Calculations on the (11-20) facet of SrCaCu2Sb2 (P-3m1) (film 4.5 angstroms in thickness) with DFT (PBE) yield an electron affinity (EA) of 2.98 eV. With DFT (PBE), we obtain for the (110) facet of zinc-blende SnGe (4.3 Å thick hydrogen-passivated film) an electron affinity (EA) of 3.55 eV. Calculations on the (110) facet of B2 RbI (film 15.4 angstroms in thickness) with DFT (PBEsol) yield an electron affinity (EA) of 1.77 eV. When RbI (Fm-3m) is measured, the electron affinity is 1.1 eV. With DFT-LDA, we obtain for a sheet of PbZnTe2 (P63mc) (3 layers) (remark: doubtful) an electron affinity (EA) of 4.31 eV. Calculations on the (001) facet of SiGe (C2/m) (6.7 Å thick hydrogen-passivated film) with DFT (PBEsol) yield an electron affinity (EA) of 3.57 eV. Calculations on the (100) facet of CsO3Cl (Pmn2_1) (film 13.1 angstroms in thickness) with DFT (PBE) yield an electron affinity (EA) of 1.07 eV. With HSE06@PBE, we obtain for the (11-20) facet of InGaPAs (P3m1) (film 6.2 angstroms in thickness) an electron affinity (EA) of 4.12 eV. Calculations on the (11-20) facet of LiMgH3 (R3c) (film 5.0 angstroms in thickness) with DFT (PBE) yield an electron affinity (EA) of 2.18 eV. Calculations on a (010) film of Cd2SnO4 (around 10 angstroms thick, outermost cadmium swapped out for zinc) with HSE06 hybrid DFT yield an electron affinity (EA) of 5.30 eV. With DFT-LDA, we obtain for a sheet of 2H-WS2 (P6_3/mmc) (2-layer) an electron affinity (EA) of 4.21 eV. Experiment gives WS2 (R3m) an electron affinity of 3.62 eV (film, 1 layer, inverse photoemission with UPS). With DFT (PBEsol), we obtain for the (11-20) facet of Li2NbBiO6 (R-3) (film 5.3 angstroms in thickness) an electron affinity (EA) of 5.75 eV. With rVV10, we obtain for a sheet of AgNO2 (Imm2) (1-layer) an electron affinity (EA) of 5.33 eV. Calculations on the (11-20) facet of GaAlAsSb (R3m) (film 8.4 angstroms in thickness) with PBEsol+D3(BJ) yield an electron affinity (EA) of 4.14 eV. Calculations on the (10-10) facet of HgS (P6_3mc) (film 10.8 angstroms in thickness) with HSE06 hybrid DFT yield an electron affinity (EA) of 4.75 eV. With HSE06@PBE, we obtain for the (11-20) facet of NaKCl2 (R-3m) (film 6.4 angstroms in thickness) an electron affinity (EA) of 1.48 eV. With SCAN, we obtain for the (110) facet of Ge (4.0 Å thick hydrogen-passivated film) an electron affinity (EA) of 3.03 eV. Calculations on a sheet of HfZr2TiS8 with r2SCAN meta-GGA yield an electron affinity (EA) of 5.49 eV. Calculations on a sheet of Mo3SSe3Te2 (Cm) (2-layer) with DFT-LDA (remark: doubtful) yield an electron affinity (EA) of 4.30 eV. Calculations on a sheet of Mo2SSe3 (Cm) (3-layer) with HSE06@PBE (remark: doubtful) yield an electron affinity (EA) of 3.43 eV. Calculations on the (010) facet of NaNO2 (Imm2) (film 10.8 angstroms in thickness) with BLYP yield an electron affinity (EA) of 3.93 eV. With HSE06@PBE, we obtain for the (100) facet of monoclinic AlGaO3 (film 5.2 angstroms in thickness) an electron affinity (EA) of 4.09 eV. With DFT-LDA, we obtain for the (001) facet of HfZrO4 (P2_1/c) (film 10.8 angstroms in thickness) an electron affinity (EA) of 3.45 eV. Calculations on a sheet of Mo2S3Se (C2/m) (1-layer) with r2SCAN meta-GGA (remark: doubtful) yield an electron affinity (EA) of 4.03 eV. With DFT (PBEsol), we obtain for the (11-20) facet of PbSnSSe (R3m) (film 4.3 angstroms in thickness) an electron affinity (EA) of 3.33 eV. Calculations on the (001) facet of m-HfO2 (film 10.4 angstroms in thickness) with DFT (PBEsol) (remark: doubtful: the cells may differ in a second way, such as a distortion that only some of them made, so their differences needn't come from the stated change) yield an electron affinity (EA) of 3.31 eV. Measurements on HfO2 (phase not stated) find an electron affinity of 2.7 eV. Calculations on the (010) facet of Ga3P2As (Imm2) (film 5.8 angstroms in thickness) with HSE06@PBE yield an electron affinity (EA) of 4.76 eV. Calculations on the (11-20) facet of InGaBP3 (P3m1) (film 7.5 angstroms in thickness) with r2SCAN meta-GGA yield an electron affinity (EA) of 4.20 eV. With DFT (PBE), we obtain for the (100) facet of SbGa2P2As (Imm2) (film 3.9 angstroms in thickness) an electron affinity (EA) of 4.95 eV. Calculations on the (001) surface of TiSiO4 (P21) (4.8 Å film) with RPBE yield an electron affinity (EA) of 4.94 eV. Calculations on the (010) facet of Al3As2Sb (Imm2) (film 12.4 angstroms in thickness) with revTPSS yield an electron affinity (EA) of 4.37 eV. Calculations on the (110) facet of ZnO (F-43m) (film 6.5 angstroms in thickness) with HSE06@PBE yield an electron affinity (EA) of 4.49 eV. In experiments on ZnO (P63mc), the electron affinity is 4.3 eV. With DFT-LDA, we obtain for the (010) surface of InI (Cmcm) (18.6 Å film) an electron affinity (EA) of 3.64 eV.